According to r2SCANh, SnSe₂O₆ in P2₁/c has a calculated minimum direct band gap of 5.137 eV.
According to SOGGA, Rb2SCl4IBr in I4mm has a mean electronic dielectric constant ε_∞ of 4.449 and a mean long-wavelength refractive index of 2.109.
At the PBEsol level, Cu3Co in Pmmm shows a crystallographic density D_x of 9.339 g/cm3, an average nearest-neighbor distance ⟨d_NN⟩ of 2.454 Å, a cell parameter a of 2.454 Å, a length of lattice vector b of 3.596 Å, a c-axis lattice parameter of 5.028 Å and an avg. NN distance at the Cu site (12 neighbors) of 2.506 Å.
At the r2SCAN+rVV10 level, PbCaTeBr₂ in P2/m shows a volume of 33.7 Å³/atom.
According to r²SCAN, AgZnZrHf in P4mm (using the HfZrAuAg cell parameters) has a bulk resistivity at room temperature of 25.5 uOhm cm.
According to PET-OMat-S (machine-learned potential), AgNi₂Fe in R3̄m (remark: without LO-TO splitting) has a top zone-centre optical mode of 288 1/cm.
At the SCAN level, SnFeMnNb in F4̄3m shows a calculated minimum direct band gap of 0.789 eV.
At the r²SCAN level, ordered In₀.₂₅Al₀.₇₅Sb in P3m1 shows a volume of 30.8 Å³/atom.
According to r2SCAN+SOC, MoP in P6̄m2 (uniaxial [11̄00] strain of +1.6%) has an electronic DOS in a window of about ±0.2 eV centered on the Fermi energy of 0.393 states/eV per atom, a mean Fermi speed of 6.125 10⁵ m/s, an energy relative to the unstrained structure of 3.309 meV atom⁻¹ and an applied uniaxial stress (σ > 0 for tension) of 4.668 GPa.
According to HSE06, Sc2TeS in R3m (-2% biaxial strain in the (11-20) plane) has a volume of 20.3 Å³/atom.
At the PBEsol level, CoVZrSi₂ in I4̄m2 shows a volume of 14.3 Å³/atom.
According to HSE06+BSE, NaF in I4/mmm has a ground-state direct-exciton binding energy of 2.302 eV, a lowest optically allowed excitonic transition energy of 5.073 eV and a 589 nm refractive index with excitonic contributions included of 1.336. In experiments on NaF (Fm-3m), the exciton binding energy is 0.8 eV and the refractive index is 1.3255 (at 589 nm, 293 K).
At the HSE06 level, 2H delafossite AlAgO₂ (uniaxial [11̄00] strain of +2.25%) shows a calculated E_gap of 2.87 eV. As measured, unstrained AlAgO2 (orthorhombic β, Pna21) has a band gap of 2.95 eV.
At the HSE06 level, GaIr₂Hf in I4/mmm shows a lowest optical phonon frequency at Γ (imaginary shown as negative) of 127.0 1/cm.
At the AM05 level, ordered Cs₁.₅Li₀.₅Mo₀.₅W₀.₅O₄ in P3m1 shows a volume of 20.0 Å³/atom.
At the r²SCAN level, K₂GeCl₆ in I4/m (remark: doubtful) shows a hole eff. mass (directional harmonic avg.) of 1.557 m_0.
According to HSE06, SnZn₂Sc₂ in Cmmm has a lowest optical phonon frequency at Γ (imaginary shown as negative) of 79.33 1/cm.
At the HSE06 level, Ba2Al7Sn in P-4m2 shows an electronic DOS in a window of about ±0.2 eV centered on the Fermi energy of 0.209 states/eV per atom.
At the HSE06 level, PbNb₅ in Cmmm shows a lowest optical phonon frequency at Γ (imaginary shown as negative) of 88.23 1/cm.
According to vdW-DF-C09, Ta2Ge in I4/mcm has an electronic DOS in a window of about ±0.2 eV centered on the Fermi energy of 0.609 states/eV per atom.
According to r2SCAN+D3(BJ), HgVBr₄ in C2/m (remark: not the ground state) has an avg. NN distance at the Hg site (6 neighbors) of 2.827 Å.
At the r2SCAN+D3(BJ) level, 1T-TaS2 in P-3m1 shows a volume of 19.3 Å³/atom. Experiment gives TaS2 (Fmm2) a volume of 35.06 Å³/atom (diffraction).
According to HSE12s, In8SnPb in C2/m (-1.6% biaxial strain in the (010) plane) has a volume of 26.9 Å³/atom.
At the r²SCAN level, NaAg2InCl6 in R3 (-4.5% biaxial strain in the (0001) plane) shows a cell parameter a of 6.503 Å, a c-axis lattice parameter of 19.28 Å, a crystallographic density D_x of 3.996 g/cm3, an average nearest-neighbor distance ⟨d_NN⟩ of 2.572 Å, a shortest Cl–X distance (X in the first shell) of 2.520 Å and a longest Cl bond length in the first coordination shell of 2.847 Å.